Compound, Symmetry, System, Theory, Average volume per atom [Å^3/atom], measured
Ga5As4P, Imm2, -, MS-B86bl, 22.7, -
BeTe4Zn3, "P-43m, No. 215", +0.75% isotropic strain within the (111) plane, r2SCAN, 27.3, -
Sc2CS, R-3m, -, PBEsol, 14.8, -
Cd2HgMgTe4, "P-42m, No. 111", at a pressure of 4 GPa, HSE06, 32.1, -
CrMnTa, "Imma, No. 74", -, PET-OMat-S (machine-learned potential), 13.5, -
Mo2Se5Te3Ti2, "P3m1, No. 156", -, r2SCAN+rVV10, 23.4, -
IO6RhSr, "P312, No. 149", -, r2SCAN+rVV10, 13.9, -
InGa4P5, R3m, -, HSE06, 21.4, -
Cs2InP, "Amm2, No. 38", -, HSE06, 42.4, -
Hf2Se4Te2Ti, "C2/m, No. 12", -, vdW-DF3-opt2, 25.6, -
Hf2SSe5Sn, "P3m1, No. 156", -, r2SCAN+D3(BJ), 25.1, -
CdHgMg2Te4, "Pm, No. 6", -, SevenNet-0 (machine-learned potential), 36.7, -
Mg2BeZnSe4, I-42m, -, HSE06, 23.0, -
PbZn3Se2Te2, Amm2, -, LDA, 26.5, -
C2Ta3, "P4/mbm, No. 127", -, AM05, 11.8, -
AgSb2, "P-3m1, No. 164", -, r2SCAN, 25.7, -
Bi5Se12Ti2, "C2/m, No. 12", -, LDA, 26.1, -
Co4Rh, "I4/m, No. 87", -, PBEsol, 11.2, -
D022 Pd3Ta, -, +1.5% isotropic strain within the (001) plane, EAM (force field), 15.8, unstrained Pd3Ta (I4/mmm): volume 15.01 Å³/atom (diffraction)
KBaP, F-43m, -, r2SCAN+D3(BJ), 36.4, -
CdHgTe3Zn, "P3m1, No. 156", -, PBEsol, 32.3, -
ordered Si0.5Ge0.5, "P-4m2, No. 115", uniaxial [100] strain of +1%, GFN1-xTB (tight binding), 23.2, -
AgAu4Sn3, "Pmm2, No. 25", uniaxial [001] strain of +1%, HSE06, 22.3, -
B19 AuTi, -, +1.5% isotropic strain within the (001) plane, EAM (force field), 18.1, unstrained AuTi (Pm-3m): volume 17.23 Å³/atom (diffraction)
Ag2AsGaO4, "P-3m1, No. 164", -, MS-B86bl, 13.4, -
hcp In, P63/mmc, -, HSE06, 26.3, In (I4/mmm): volume 25.49 Å³/atom (diffraction)
Li2GeN2, I4/mmm, -, AM05, 15.1, -
Au2BaGa2, "I4/mmm, No. 139", uniaxial [001] strain of +1.5%, HSE12, 23.6, -
Ag2Mg2P4Sr3, "P-3m1, No. 164", -1% isotropic strain within the (10-10) plane, HSE06, 23.0, -
CdF2, "P42/mnm, No. 136", -, PBEsol, 15.2, CdF2 (Fm-3m): volume 13.03 Å³/atom (diffraction)
C2Cr2Sr, "I4/mmm, No. 139", -1% isotropic strain within the (001) plane, PET-OMat-S (machine-learned potential), 14.1, -
As3Ga2In2P, "C2, No. 5", -, PBEsol, 24.5, -